First-principles data

When ordered Ge0.625Si0.375 [Cm] (ε_[100] = +4.5%, uniaxial) is calculated with HSE06@PBE, the calculated direct band gap is 1.109 eV.

When ordered Si0.125Ge0.875 [Amm2] (shear strain of +1.2% between the [100] and [010] directions) is calculated with GFN1-xTB (tight binding) (remark: doubtful: the gap is so narrow that the bands may be crossed or inverted), the calculated direct band gap is 0.067 eV.

In the lab, unstrained ZnS (2H, P63mc) shows a band gap of 3.91 eV (2 K, gap at Gamma). When wurtzite zinc sulfide (biaxial ε∥ = -2%, (0001) plane) is calculated with GLLB-SC, the calculated direct band gap is 3.554 eV.

We ran HSEsol on Sc3In2Al3N8 [C2/m] (C2/m order with 67% unlike pairs) and found that its calculated direct band gap is 2.821 eV.

We ran HSE06@PBE on In2GaAl3P6 [Cm] (ε_[010] = -1%, uniaxial) and found that its calculated direct band gap is 2.265 eV.

When Ga3Al2AsSb4 [Imm2] is calculated with DFT-PBEsol, the calculated direct band gap is 0.405 eV.

Experimentally, GaN (P63mc) has a band gap of 3.42 eV (direct). We ran DFT-HSE06 on gallium nitride [P-6m2] and found that its calculated direct band gap is 2.716 eV.

As measured, unstrained SiO2 (P42/mnm) has an optical gap of 8.75 eV (single crystal, 290 K, optical absorption threshold). We ran DFT-r2SCAN on SiO2 [C2221] (+2% uniaxial strain along [001]) and found that its calculated direct band gap is 6.288 eV.

When ordered Ge1.5Si1.5N4 [R3] ((0001)-plane biaxial strain: +1.6%, cell clamped out of plane) is calculated with HSE06@PBE, the calculated direct band gap is 4.346 eV.

When KLaZr2O6 [Amm2] is calculated with PBE0, the calculated direct band gap is 5.885 eV.

When a sheet of BiCl3 is calculated with DFT-HSE06, the calculated direct band gap is 4.259 eV.

We ran HSE06+D3(BJ) on an isolated sheet of bismuth tellurochloride (uniaxially strained by +1.6% along a shortest lattice vector, transverse dimensions unchanged) and found that its calculated direct band gap is 2.439 eV.

When ordered Ge0.75Si0.25 [P-3m1] (ε_[0001] = +1.6%, uniaxial) is calculated with DFT-PBE (remark: doubtful: the gap is so narrow that the bands may be crossed or inverted), the calculated direct band gap is 0.092 eV.

We ran DFT-PBEsol on Na5AgF6 [P2/m] and found that its calculated direct band gap is 2.448 eV.

When an isolated sheet of Hf2ZrS6 is calculated with HSEsol, the calculated direct band gap is 2.006 eV.

When marcasite-type RuP2 [Pnnm] (at 12 GPa) is calculated with DFT-r2SCAN, the calculated direct band gap is 1.200 eV.